{"compound": "Ta₃Zr₂CN₄", "space_group": "P3m1", "method": "DFT-r2SCAN", "C33 [GPa]": 743.2, "C44 [GPa]": 122.1, "νH": 0.250, "vL (polycrystal) [km s⁻¹]": 6.726, "shear sound speed (polycrystalline) [km s⁻¹]": 3.884, "θD from elastic constants [K]": 568.9}
{"compound": "CH₈N₄O₄S", "space_group": "P1̄", "method": "r2SCAN+D3(BJ)", "a-axis lattice constant [angstrom]": 5.887, "unit-cell edge length b [angstrom]": 7.370, "c-axis length [angstrom]": 7.657, "calculated density [g/cm^3]": 1.861, "mean nearest-neighbour (NN) spacing [angstrom]": 1.172}
{"compound": "HfMoNb", "space_group": "P4/nmm", "method": "PET-OMAD-S (machine-learned potential)", "C44 [GPa]": 31.76, "νH": 0.368, "vL (polycrystal) [km s⁻¹]": 4.075, "shear sound speed (polycrystalline) [km s⁻¹]": 1.861, "θD from elastic constants [K]": 238.6}
{"compound": "CrMnCo₄Al₂", "space_group": "P4/mmm", "method": "SevenNet-l3i5 (machine-learned potential)", "C44 [GPa]": 110.2, "νH": 0.395, "vL (polycrystal) [km s⁻¹]": 6.273, "shear sound speed (polycrystalline) [km s⁻¹]": 2.612, "θD from elastic constants [K]": 388.8}
{"compound": "In₅Ga₃P₈", "space_group": "C2/m", "method": "DFT-r2SCAN", "calculated density [g/cm^3]": 5.555, "mean nearest-neighbour (NN) spacing [angstrom]": 2.605, "a-axis lattice constant [angstrom]": 13.13, "unit-cell edge length b [angstrom]": 7.595, "c-axis length [angstrom]": 6.550, "β (conventional cell) [deg]": 109.3}
{"compound": "MoVTe4", "space_group": "P-3m1", "system": "+2% biaxial strain in the (0001) plane, other dimensions held", "method": "DFT-HSE06", "maximum site-projected spin moment [μ_B]": 1.506}
{"compound": "Cu₁₃Co₂", "space_group": "C2/m", "method": "DFT-PBEsol", "magnetic moment [μB per atom]": 0.1}
{"compound": "brookite TiO₂", "system": "-1.5% biaxial strain in the (001) plane", "method": "DFT-r2SCAN", "atomic volume [Å^3/atom]": 11, "measured": "unstrained TiO2 (Pbca): volume 10.72 Å³/atom (diffraction)"}